Simulation summary

formula, symmetry, case, lab value, functional, remark, volume [Å³/atom]
PbSiGe2, P-4m2, -, -, PET-OMat-S (machine-learned potential), -, 27.1
KO4Cl, I41/a, -, "KO4Cl (Pnma): volume = 14.80 Å³/atom (120 K, diffraction)", PW91, -, 15.5
TmEuAu8B2, P6/mmm, -, -, PBE+U, -, 18.7
B2 ZrPt, -, -, volume = 18.13 Å³/atom (diffraction), PET-OMat-S (machine-learned potential), -, 18.9
WTiO4, Cmmm, -, -, MACE-MPA-0 (machine-learned potential), doubtful: it relaxed to a cell whose proportions differ from the given one's by over 8%, 11.6
Ag7In3, P3m1, -, -, PBE, "doubtful: the k-mesh, or the interpolation on it, may be too coarse", 20.3
LiGaO2, P63/mmc, -, LiGaO2 (Pna21): volume = 10.75 Å³/atom (diffraction), PBE, -, 11.2
LiSiNO, Pca21, -1.2% [010] uniaxial strain, -, PBE, -, 10.0
K2TaNbO6, P4/mmm, -, -, r2SCAN+D3(BJ)-ATM, -, 12.7
TiMoN2, R-3m, -, -, MACE-MPA-0 (machine-learned potential), -, 9.9
Sr2TiSnO6, Pmm2, -, -, PBE, -, 13.2
ordered PbSe0.2Te0.8, I4/mmm, -, -, PBEsol, -, 32.5
MnCo, R-3m, +1% uniaxial strain along [11-20], -, MEAM (force field), -, 11.5
KLaSn2O6, P4/mmm, initial structure: P4/mmm, -, r²SCAN, -, 13.4
CuAl, Pm-3m, -, CuAl (C2/m): volume = 14.03 Å³/atom (diffraction), PET-OMat-S (machine-learned potential), -, 13.2
ordered GaTe0.5Se0.5, P4/mmm, -, -, PET-MAD-S 1.6 (machine-learned potential), -, 23.1